{"compound": "VNb3C2N2", "space_group": "P3m1, trigonal", "method": "r2SCAN", "DOS near EF (about ±0.2 eV) [states/eV per atom]": 0.572, "Voigt–Reuss–Hill shear modulus [GPa]": 163.8, "VRH Young's modulus [GPa]": 415.8, "single-crystal elastic constant C11 [GPa]": 534.2, "single-crystal elastic constant C12 [GPa]": 191.9, "single-crystal elastic constant C13 [GPa]": 120.7}
{"compound": "WAlO4", "space_group": "Cmmm, orthorhombic", "system": "uniaxial strain ∥ [010]: +1.5%", "method": "r²SCAN-L", "DOS near EF (about ±0.2 eV) [states/eV per atom]": 0.179}
{"compound": "PtO2F", "space_group": "C2221", "method": "PBEsol", "DOS near EF (about ±0.2 eV) [states/eV per atom]": 0.725, "Voigt–Reuss–Hill shear modulus [GPa]": 12.74, "VRH Young's modulus [GPa]": 31.10, "Hill-averaged Poisson ratio": 0.221, "polycrystalline longitudinal sound velocity [km s⁻¹]": 2.178, "vt (polycrystal) [km s⁻¹]": 1.304}
{"compound": "Sn5C4O", "space_group": "Immm, orthorhombic", "system": "+3% (001) biaxial strain", "method": "r²SCAN+SOC", "DOS near EF (about ±0.2 eV) [states/eV per atom]": 0.157, "ΔE vs. the undeformed cell [meV/atom]": 24.46, "average in-plane stress (tensile positive) [GPa]": 8.997}
{"compound": "Ti2TaCu6", "space_group": "P6/mmm, hexagonal", "system": "6 GPa", "method": "LDA", "DOS near EF (about ±0.2 eV) [states/eV per atom]": 0.483}
{"compound": "PtPdNi3", "space_group": "Imm2, orthorhombic", "method": "r2SCAN", "DOS near EF (about ±0.2 eV) [states/eV per atom]": 0.986, "near-EF spin polarization [%]": -70.22, "highest spin moment of any atom [μ_B]": 0.864}
{"compound": "MgAl2N", "space_group": "P63/mmc", "method": "PBEsol", "remark": "doubtful", "DOS near EF (about ±0.2 eV) [states/eV per atom]": 0.237}
{"compound": "CuZn7", "space_group": "R-3m, rhombohedral", "method": "WC", "DOS near EF (about ±0.2 eV) [states/eV per atom]": 0.303}
{"compound": "CrMnAs2", "space_group": "Pmn21", "system": "-0.5% biaxial strain in the (100) plane", "method": "HSE06", "remark": "doubtful: it relaxed to a cell whose proportions differ from the given one's by over 8%", "DOS near EF (about ±0.2 eV) [states/eV per atom]": 0.242, "near-EF spin polarization [%]": 88.17, "highest spin moment of any atom [μ_B]": 4.152, "ΔE vs. the undeformed cell [meV/atom]": 0.333, "average in-plane stress (tensile positive) [GPa]": -0.642}
{"compound": "L21 TaCo2Al", "system": "-1% (110) biaxial strain", "method": "PBEsol", "DOS near EF (about ±0.2 eV) [states/eV per atom]": 0.498, "avg. Fermi velocity vF [10⁵ m/s]": 2.715, "near-EF spin polarization [%]": 7.56, "highest spin moment of any atom [μ_B]": 0.950, "MAE (positive for easy axis) [meV/atom]": 0.020, "volumetric magnetocrystalline anisotropy Kmc (positive for easy axis, negative for easy plane) [MJ/m³]": 0.257, "measured": "unstrained TaCo2Al (Fm-3m): ordered moment = 0.75 μB (for Co)"}
{"compound": "La2Hg6SiGe", "space_group": "Amm2", "method": "PBEsol", "DOS near EF (about ±0.2 eV) [states/eV per atom]": 0.313}
{"compound": "KMn2S2", "space_group": "I4/mmm, tetragonal", "method": "r2SCAN", "remark": "doubtful", "DOS near EF (about ±0.2 eV) [states/eV per atom]": 0.536, "near-EF spin polarization [%]": -45.67, "highest spin moment of any atom [μ_B]": 2.314}
{"compound": "ZnBiP", "space_group": "P3m1, trigonal", "method": "HSE12", "DOS near EF (about ±0.2 eV) [states/eV per atom]": 0.290, "avg. Fermi velocity vF [10⁵ m/s]": 9.623}
{"compound": "CrNi6Sb", "space_group": "P4/mmm", "method": "r2SCAN", "DOS near EF (about ±0.2 eV) [states/eV per atom]": 0.905, "near-EF spin polarization [%]": 36.68, "highest spin moment of any atom [μ_B]": 2.598}
{"compound": "Ni4FeGa5", "space_group": "P4/mmm, tetragonal", "system": "lattice parameters set to Ru4FeGa5 values", "method": "MGGAC", "DOS near EF (about ±0.2 eV) [states/eV per atom]": 0.500}
{"compound": "Hf5Al2N3", "space_group": "R-3m, rhombohedral", "method": "PBEsol", "DOS near EF (about ±0.2 eV) [states/eV per atom]": 0.341}
{"compound": "Fe4IrPdGe2", "space_group": "P-4m2, tetragonal", "method": "OFR2", "DOS near EF (about ±0.2 eV) [states/eV per atom]": 0.461, "near-EF spin polarization [%]": -20.87, "highest spin moment of any atom [μ_B]": 2.727}
{"compound": "Ni2In3", "space_group": "P-3m1, trigonal", "system": "uniaxial ε_[0001] = +2.4%, ε⊥ = 0", "method": "SG4", "DOS near EF (about ±0.2 eV) [states/eV per atom]": 0.333, "axial stress under uniaxial loading (tensile positive) [GPa]": 4.734}
{"compound": "Sc4Ga2O", "space_group": "I4/mmm", "method": "r2SCAN", "remark": "doubtful: the average over energy may be far from the value at the Fermi level itself, and can even change the other way", "DOS near EF (about ±0.2 eV) [states/eV per atom]": 0.409}
{"compound": "Hf4GaGeC2", "space_group": "P-6m2, hexagonal", "method": "OFR2", "DOS near EF (about ±0.2 eV) [states/eV per atom]": 0.336}
{"compound": "NbWMo2", "space_group": "Fm-3m", "system": "on the lattice of NbWCr2", "method": "revTPSS", "DOS near EF (about ±0.2 eV) [states/eV per atom]": 0.474}
{"compound": "ordered SrHf0.5Ti0.5Se3", "space_group": "P4mm, tetragonal", "system": "1.5 GPa", "method": "HSE06", "DOS near EF (about ±0.2 eV) [states/eV per atom]": 0.057}
{"compound": "Fe7Co", "space_group": "I4/mmm", "method": "PBEsol+SOC", "DOS near EF (about ±0.2 eV) [states/eV per atom]": 0.793, "highest spin moment of any atom [μ_B]": 2.460, "highest atom-resolved orbital moment mL in absolute value [μ_B]": 0.077}
{"compound": "Y3Si2C2", "space_group": "I4/mmm, tetragonal", "method": "PBEsol", "DOS near EF (about ±0.2 eV) [states/eV per atom]": 0.584, "Voigt–Reuss–Hill shear modulus [GPa]": 50.43, "VRH Young's modulus [GPa]": 130.0, "single-crystal elastic constant C11 [GPa]": 180.4, "single-crystal elastic constant C12 [GPa]": 82.28, "single-crystal elastic constant C13 [GPa]": 47.58}
{"compound": "Ir3Si2", "space_group": "P-3m1, trigonal", "method": "LDA", "DOS near EF (about ±0.2 eV) [states/eV per atom]": 0.203}
{"compound": "Ga5N2PAs2", "space_group": "R3m", "system": "-2.4% biaxial strain in the (0001) plane, other dimensions held", "method": "r2SCAN", "DOS near EF (about ±0.2 eV) [states/eV per atom]": 0.054, "ΔE vs. the undeformed cell [meV/atom]": 15.13, "average in-plane stress (tensile positive) [GPa]": -6.026}
{"compound": "Ag7In", "space_group": "Pmmm, orthorhombic", "method": "LAK", "DOS near EF (about ±0.2 eV) [states/eV per atom]": 0.258}
{"compound": "TiNi3AlGa", "space_group": "Pmm2, orthorhombic", "method": "PBEsol", "DOS near EF (about ±0.2 eV) [states/eV per atom]": 0.764}
{"compound": "B2 VRu", "system": "uniaxial strain ∥ [111]: +1.2%", "method": "AM05", "DOS near EF (about ±0.2 eV) [states/eV per atom]": 1.616, "avg. Fermi velocity vF [10⁵ m/s]": 3.072, "ΔE vs. the undeformed cell [meV/atom]": 1.672, "axial stress under uniaxial loading (tensile positive) [GPa]": 3.459}
{"compound": "Pt2Au3", "space_group": "R-3m", "system": "at 2 GPa", "method": "r2SCAN", "DOS near EF (about ±0.2 eV) [states/eV per atom]": 0.428}
{"compound": "Ta2Ir5Co", "space_group": "Amm2, orthorhombic", "system": "+1% (001) biaxial strain", "method": "r2SCAN", "DOS near EF (about ±0.2 eV) [states/eV per atom]": 0.443, "ΔE vs. the undeformed cell [meV/atom]": 5.864, "average in-plane stress (tensile positive) [GPa]": 6.452}
{"compound": "MgYRh2Sn2", "space_group": "P-3m1", "system": "on the lattice of MgYRh2Ge2", "method": "r²SCAN+SOC", "DOS near EF (about ±0.2 eV) [states/eV per atom]": 0.383}